DFT results

When Rb3Nb2AsSe11 [Cc] is calculated with r²SCAN+D4, the volume is 29.6 Å3/atom. Experimentally, it has a volume of 29.12 Å³/atom (diffraction). We ran SCAN on RuO2 [Pa-3] and found that its formation energy is -1.17 eV atom⁻¹. When RuO2 (P42/mnm) is measured, the formation enthalpy is -72.8 kcal/mol (298 K). When strontianite (SrCO<sub>3</sub>) [#62] is calculated with PBE0, the elastic constant C<sub>33</sub> is 104 GPa, the elastic constant C<sub>44</sub> is 35.8 GPa and the elastic constant C<sub>66</sub> is 25.6 GPa. We ran RPBE on Fe2 O9 Se3 [#176] and found that its μ<sub>spin</sub>(Fe) is 3.69 μB. When wurtzite CuH is calculated with PBE0, the elastic constant C<sub>33</sub> is 156 GPa, the elastic constant C<sub>44</sub> is 39.9 GPa and the elastic constant C<sub>66</sub> is 36.8 GPa. When GdSi [Pnma] is calculated with rVV10, the volume is 22.5 Å3/atom. Experiment gives it a volume of 22.12 Å³/atom (diffraction). When AlB2-type VB2 [P6/mmm] is calculated with DFT-LDA, the elastic constant C<sub>33</sub> is 540 GPa, the elastic constant C<sub>44</sub> is 256 GPa and the elastic constant C<sub>66</sub> is 305 GPa. When B20 MnSi [P213] is calculated with DFT (PBEsol), the volume is 11.2 Å3/atom. In the lab, it shows a volume of 11.82 Å³/atom (diffraction).